First-principles data

Formula & Symmetry & System & Method & Remark & ω_max(Γ) [1/cm] & expt. \\
\hline
cubic cesium tellurium bromide & Fm-3m, cubic & lattice fixed to that of Cs2TeI6 & PBEsol & without LO-TO splitting & 191 & - \\
hexagonal AlB5As6 & P-6m2, hexagonal & - & SevenNet-l3i5+D3(BJ) (machine-learned potential) & without LO-TO splitting & 762 & - \\
Hf2ZrTaO8 & Pmm2 & - & SevenNet-0 (machine-learned potential) & without LO-TO splitting & 593 & - \\
monoclinic InGa5Al2Sb8 & Cm, monoclinic & - & PET-OMat-S+D3(BJ) (machine-learned potential) & without LO-TO splitting & 318 & - \\
Pb3Se2Te & I4/mmm & - & PET-OMat-S (machine-learned potential) & without LO-TO splitting & 108 & - \\
trigonal ordered CdS0.5Se0.5 & P3m1, trigonal & - & PET-MAD-S 1.6 (machine-learned potential) & without LO-TO splitting & 260 & - \\
tetragonal Hf2ZrTiO8 & P-42m, tetragonal & ε_biax = -1.5% in the (001) plane & PBEsol & without LO-TO splitting & 742 & - \\
cubic BaSrHfPbO6 & F-43m, cubic & - & r2SCAN & without LO-TO splitting & 787 & - \\
CoAlNi & P3m1 & - & SevenNet-0 (machine-learned potential) & without LO-TO splitting & 390 & - \\
wurtzite Si0.5Ge0.5 & - & - & LDA & without LO-TO splitting & 413 & Si0.5Ge0.5 (diamond-type random alloy, Fd-3m): highest zone-centre phonon = 490 cm⁻¹ (film, 300 K, Raman scattering) \\
orthorhombic ordered Ge0.375Si0.625 & Cmm2, orthorhombic & [010] axis strained by +1.6%, remaining dimensions unchanged & Tersoff (force field) & without LO-TO splitting & 508 & - \\
cubic magnesium oxide & Fm-3m, cubic & ε_biax = -1.6% in the (111) plane & PBE & without LO-TO splitting & 399 & unstrained MgO (rocksalt, Fm-3m): highest zone-centre phonon = 401 cm⁻¹ (powder, IR absorption) \\
trigonal Ga3PAs2 & P3m1, trigonal & ε_biax = +1% in the (0001) plane & GFN1-xTB (tight binding) & without LO-TO splitting & 311 & - \\
spinel Y2CdS4 & - & ε_biax = -1.5% in the (001) plane & PBEsol & without LO-TO splitting & 337 & - \\
rhombohedral bismuth(III) sulfide & R-3m, rhombohedral & +1.5% biaxial strain in (0001), no Poisson relaxation & PET-MAD-S 1.6+D3(BJ) (machine-learned potential) & without LO-TO splitting & 263 & - \\
HfMoN2 & P-6m2 & - & PET-MAD-S 1.6 (machine-learned potential) & without LO-TO splitting & 514 & - \\
trigonal WMo2 & P-3m1, trigonal & +1.2% [0001] uniaxial strain & EAM (force field) & without LO-TO splitting & 255 & - \\
rhombohedral ordered Cd0.5Zn0.5Se & R3m, rhombohedral & - & Stillinger-Weber (force field) & without LO-TO splitting & 318 & - \\
B1 hafnium nitride & - & ε_biax = -1.6% in the (001) plane & PET-OMat-S (machine-learned potential) & without LO-TO splitting & 518 & - \\
tetragonal ordered Cs0.5Rb0.5F & P4/mmm, tetragonal & - & PET-MAD-S 1.6 (machine-learned potential) & without LO-TO splitting & 180 & - \\
rhombohedral ordered InP0.5Sb0.5 & R3m, rhombohedral & - & PBE+D3 & without LO-TO splitting & 289 & - \\
rhombohedral Ga4As3 & R-3m, rhombohedral & - & PET-OMat-S (machine-learned potential) & without LO-TO splitting & 144 & - \\
trigonal Co2Ag2AlP & P3m1, trigonal & - & SevenNet-l3i5 (machine-learned potential) & without LO-TO splitting & 422 & - \\
monoclinic SnPt3S4Se4 & P2/m, monoclinic & - & rVV10 & without LO-TO splitting & 310 & - \\
Ir2Si & P63/mmc & at 10 GPa & MACE-MPA-0 (machine-learned potential) & without LO-TO splitting & 351 & - \\
hexagonal molybdenum phosphide & P-6m2, hexagonal & - & PBEsol & without LO-TO splitting & 412 & highest zone-centre phonon = 409 cm⁻¹ (single crystal, Raman at room temperature) \\
SnSi3O8 & Fmm2 & - & rigid-ion Morse (force field) & without LO-TO splitting & 1058 & - \\
rhombohedral NaCrSe2 & R-3m, rhombohedral & lattice fixed to that of NaCrS2 & PBEsol & without LO-TO splitting & 296 & - \\
cubic Ag2HgSn & F-43m, cubic & - & PBEsol & without LO-TO splitting & 100 & - \\
rhombohedral Ti3Si3N8 & R-3m, rhombohedral & - & PET-OMat-S+D3(BJ) (machine-learned potential) & without LO-TO splitting & 895 & - \\
RhPtNi3Al10 & Pm & - & MACE-MPA-0 (machine-learned potential) & without LO-TO splitting & 382 & - \\
orthorhombic potassium niobate & - & sheared by +2.25% between the [100] and [010] axes & PBEsol & without LO-TO splitting & 576 & unstrained KNbO3 (orthorhombic perovskite, Amm2): highest zone-centre phonon = 602 cm⁻¹ (ceramic, 300 K, Raman scattering) \\